Formula & Space group & Method & Volume [Å³ per atom] & observed \\
\hline
rhombohedral lead hafnate (PbHfO$_{3}$) & R3c & WC & 14 & PbHfO3 (Pbam): volume 14.10 Å³/atom (100 K, diffraction) \\